Relaxed structures from a DFT study of Si on O's site in LiTaO3 (R3c)

They can include metastable forms and reference structures, such as a clean host or a free molecule. Learned potentials proposed many of the starting structures, and made any amorphous part.

A periodic cell (Li16O47SiTa16, charge +4), relaxed in r2SCAN with forces of up to 0.36 eV/Å left:
80
Lattice="5.1374 -8.8982 0 -5.1374 -8.8982 0 -5.1374 -2.9661 -9.201" pbc="T T T"
Li -5.143 -11.888 -9.105
Li -5.062 -17.657 -8.461
Ta -5.156 -14.807 -8.48
Ta -2.563 -10.488 -8.485
Ta -7.665 -10.352 -8.488
Ta -5.149 -5.973 -8.472
O -4.174 -16.204 -7.532
O -6.777 -15.13 -7.487
O -4.529 -13.291 -7.496
O -6.744 -11.68 -7.462
O -1.529 -11.738 -7.464
O -4.171 -10.591 -7.454
O -7.086 -8.84 -7.49
O -4.097 -7.309 -7.499
O -4.41 -4.421 -7.499
O -4.339 -19.2 -7.36
O -1.635 -15.024 -7.428
O -1.511 -9.04 -7.3
Li -7.603 -13.386 -6.881
Li -5.159 -8.938 -6.853
Li -2.628 -13.324 -6.84
Ta -2.591 -16.268 -6.2
Ta 0.055 -12.076 -6.21
Ta -5.156 -11.866 -6.158
Si -0.176 -9.358 -6.183
Ta -2.646 -7.426 -6.174
O -3.784 -17.72 -5.316
O -0.863 -7.893 -5.264
O -3.259 -14.794 -5.186
O -6.158 -13.214 -5.205
O -1.008 -13.167 -5.151
O -3.517 -12.091 -5.17
O -5.815 -10.349 -5.183
O -3.607 -8.772 -5.223
O -6.165 -7.667 -5.163
O -3.154 -5.956 -5.156
O -3.502 -3.182 -5.165
Li -0.031 -5.956 -4.656
Li 2.524 -10.397 -4.628
Li -5.164 -5.99 -4.593
Li -2.722 -10.398 -4.441
Ta -5.187 -8.942 -3.872
Ta -2.631 -13.322 -3.84
Ta -2.501 -4.454 -3.832
Ta 0.033 -8.867 -3.604
O -4.493 -7.378 -2.951
O -1.667 -18.023 -2.858
O -1.592 -14.68 -2.931
O 0.94 -13.551 -2.928
O -1.957 -11.8 -2.891
O 0.995 -10.284 -2.864
O -4.136 -10.207 -2.88
O -1.661 -9.089 -2.859
O -1.519 -5.798 -2.877
O -1.884 -2.942 -2.852
O -4.219 -13.553 -2.808
O 0.742 -7.368 -2.78
Li -5.107 -11.837 -2.289
Li -2.598 -7.388 -2.264
Li -2.484 -16.317 -2.214
Li -0.028 -11.902 -2.248
Ta -0.008 -14.838 -1.747
Ta -2.615 -10.382 -1.512
Ta 2.604 -10.443 -1.54
Ta 0.023 -5.89 -1.486
O -1.014 -16.093 -0.594
O -0.601 -13.342 -0.601
O -3.605 -11.726 -0.585
O 1.569 -11.711 -0.573
O -0.954 -10.597 -0.574
O -1.024 -7.246 -0.552
O -3.569 -6.172 -0.574
O -3.255 -8.863 -0.529
O 1.965 -8.875 -0.54
O 1.641 -6.109 -0.462
O -0.687 -4.414 -0.516
O -0.909 -1.715 -0.544
Li -5.179 -8.878 -0.161
Li -2.531 -13.297 -0.097
Li 2.5 -13.376 -0.007

A periodic cell (Li16O47SiTa16, charge -1, atomic moments summing to 0.6 μB), relaxed in r2SCAN with forces of up to 0.31 eV/Å left:
80
Lattice="5.1374 -8.8982 0 -5.1374 -8.8982 0 -5.1374 -2.9661 -9.201" pbc="T T T"
Li -5.106 -11.867 -9.197
Li -7.66 -7.373 -9.173
Li -2.57 -7.49 -9.037
Ta -5.154 -14.803 -8.455
Ta -7.623 -10.395 -8.511
Ta -5.093 -5.998 -8.478
Ta -2.438 -10.598 -8.321
Li -4.914 -17.807 -8.013
O -1.492 -12.187 -7.825
O -4.137 -19.618 -7.673
O -4.379 -4.481 -7.571
O -4.098 -16.143 -7.537
O -1.593 -15.103 -7.503
O -6.76 -15.025 -7.45
O -4.478 -13.302 -7.473
O -6.642 -11.719 -7.528
O -7.028 -8.888 -7.472
O -4.033 -7.274 -7.506
O -4.134 -10.59 -7.423
O -1.695 -8.813 -7.419
Li -2.562 -13.501 -6.87
Li -5.054 -8.858 -6.833
Li -2.565 -4.426 -6.814
Ta -0.049 -11.921 -6.339
Ta -2.593 -16.346 -6.164
Ta -5.154 -11.848 -6.144
Si -1.229 -9.857 -6.007
Ta -2.487 -7.383 -6.034
O -3.535 -17.631 -5.166
O -3.207 -14.77 -5.229
O -6.187 -13.156 -5.199
O -1.058 -13.194 -5.222
O -5.807 -10.318 -5.177
O -3.693 -8.641 -5.173
O -6.095 -7.582 -5.156
O -3.275 -5.88 -5.154
O -3.567 -3.206 -5.238
O -3.568 -12.086 -5.113
O -0.89 -7.218 -5.02
Li -0.025 -14.808 -4.668
Li 2.427 -10.44 -4.559
Li -5.067 -14.633 -4.449
Li -2.88 -10.389 -4.334
Ta -0.07 -8.85 -3.982
Ta -2.539 -13.358 -3.885
Ta -2.602 -4.431 -3.865
Ta -5.204 -8.867 -3.848
O -1.961 -2.864 -2.971
O -1.581 -14.691 -2.862
O -4.193 -13.57 -2.887
O 0.885 -13.516 -2.863
O -1.907 -11.814 -2.929
O -4.162 -10.211 -2.896
O 0.993 -10.167 -2.923
O -1.659 -9.138 -2.921
O 0.652 -7.353 -2.889
O -1.664 -17.923 -2.829
O -4.481 -7.37 -2.847
O -1.599 -5.683 -2.835
Li 0.009 -11.778 -2.316
Li -2.515 -7.421 -2.268
Li -0.044 -2.969 -2.231
Li 2.508 -7.432 -2.128
Ta -0.005 -14.823 -1.602
Ta -2.565 -10.408 -1.572
Ta 2.549 -10.392 -1.59
Ta 0.104 -5.979 -1.55
O -3.171 -8.855 -0.668
O -0.985 -7.306 -0.652
O -0.902 -1.81 -0.716
O -3.533 -11.754 -0.633
O 1.55 -11.703 -0.61
O -0.91 -10.6 -0.598
O 1.94 -8.871 -0.556
O -0.605 -4.464 -0.578
O -0.946 -16.114 -0.471
O -0.643 -13.349 -0.518
O 1.679 -6.222 -0.506
O -3.522 -6.102 -0.528
Li -5.088 -9 -0.051

A periodic cell (Li16O47SiTa16, charge +3, atomic moments summing to 0.7 μB), relaxed in r2SCAN with forces of up to 0.12 eV/Å left:
80
Lattice="5.1374 -8.8982 0 -5.1374 -8.8982 0 -5.1374 -2.9661 -9.201" pbc="T T T"
Li -5.137 -11.884 -9.128
Ta -5.159 -14.788 -8.502
Ta -2.533 -10.508 -8.464
Ta -7.646 -10.369 -8.5
Ta -5.118 -6.045 -8.491
Li -5.024 -17.632 -8.385
O -4.093 -16.129 -7.608
O -4.364 -4.464 -7.591
O -6.764 -15.128 -7.484
O -4.527 -13.275 -7.51
O -1.524 -11.792 -7.457
O -6.71 -11.695 -7.484
O -7.076 -8.862 -7.491
O -4.057 -7.313 -7.515
O -4.28 -19.305 -7.443
O -1.611 -15.028 -7.43
O -4.142 -10.573 -7.427
O -1.4 -9.067 -7.141
Li -7.589 -13.393 -6.9
Li -5.112 -8.903 -6.857
Li -2.651 -13.361 -6.846
Ta -2.608 -16.26 -6.235
Ta 0.061 -12.24 -6.208
Ta -5.152 -11.861 -6.157
Si -0.096 -9.682 -6.166
Ta -2.544 -7.384 -6.08
O -3.866 -17.717 -5.429
O -3.27 -14.81 -5.186
O -6.165 -13.192 -5.199
O -3.507 -12.103 -5.181
O -5.819 -10.351 -5.181
O -3.609 -8.735 -5.21
O -6.186 -7.683 -5.171
O -3.244 -5.88 -5.18
O -3.503 -3.168 -5.175
O -1.027 -13.289 -5.128
O -1.002 -7.528 -4.985
Li 2.492 -10.386 -4.605
Li -5.18 -6.043 -4.579
Li -2.739 -10.392 -4.451
Li -0.012 -5.885 -4.549
Ta -5.188 -8.928 -3.889
Ta -2.623 -13.338 -3.838
Ta -2.532 -4.46 -3.841
Ta -0.061 -8.812 -3.658
O -1.666 -17.991 -2.861
O -1.617 -14.686 -2.881
O 0.92 -13.53 -2.898
O -1.945 -11.801 -2.914
O -4.155 -10.217 -2.897
O 0.989 -10.208 -2.916
O -1.719 -9.105 -2.86
O -4.515 -7.363 -2.946
O -1.912 -2.917 -2.883
O -4.235 -13.528 -2.829
O 0.742 -7.307 -2.82
O -1.554 -5.749 -2.842
Li -0.01 -11.836 -2.289
Li -2.607 -7.381 -2.273
Li -0.005 -2.941 -2.271
Li 2.621 -7.417 -2.21
Ta -0.015 -14.823 -1.711
Ta 2.604 -10.426 -1.581
Ta -2.632 -10.393 -1.535
Ta 0.065 -5.924 -1.514
O -0.625 -13.352 -0.563
O -3.602 -11.761 -0.627
O 1.531 -11.68 -0.631
O -0.962 -10.589 -0.593
O -3.251 -8.871 -0.551
O -1.01 -7.265 -0.581
O -3.561 -6.163 -0.574
O -0.928 -1.741 -0.579
O -0.992 -16.092 -0.54
O 1.975 -8.859 -0.524
O 1.66 -6.119 -0.452
O -0.686 -4.445 -0.534
Li -5.161 -8.926 -0.107
Li -2.548 -13.295 -0.027
Li 2.504 -13.348 -0.046
